- tetragonal ordered SrTe0.25Se0.75 in P4/mmm, tetragonal: SevenNet-0 (machine-learned potential) (remark: without LO-TO splitting) ω_max(Γ) 147 cm-1
- hexagonal Sc-Pd-Ga compound ScPdGa in P-62m, hexagonal: r²SCAN theoretical band gap 0.00 eV
- trigonal tantalum niobium indium carbide (TaNbInC) in P-3m1, trigonal: HSE06 theoretical band gap 0.00 eV
- B19 MoRh: LAK density of states N(E) averaged over approximately E_F ± 0.2 eV 0.782 states/eV per atom, average Fermi velocity 5.227 10⁵ m/s
- tetragonal Ti-Mo-Fe compound Ti6MoFe in I4/mmm, tetragonal, uniaxial strain ∥ [001]: +1.5%: r²SCAN a-axis length 4.340 Å, lattice parameter c 13.53 Å, density 5.722 g cm⁻³, average nearest-neighbour interatomic distance 2.688 Å, minimum distance from Mo to its nearest neighbors 2.621 Å, largest Mo–ligand distance in the first coordination shell 2.621 Å
- hexagonal CaZnOS in P63mc, hexagonal: HSE06+BSE refractive index at λ = 589 nm from the Bethe–Salpeter equation 2.328
- C11H7N in P21, at 1.5 GPa: r2SCAN+D3(BJ) V/N 8.9 Å3/atom; vs experimental value: C11H7N (P21) at ambient pressure: volume 10.20 Å³/atom (100 K, diffraction)
- tetragonal tantalum vanadium niobium silicide (TaV2Nb2Si10) in I4/mmm, tetragonal: MACE-MPA-0 (machine-learned potential) frequency of the lowest Γ-point optical mode (negative values denote imaginary frequencies) 67.09 cm-1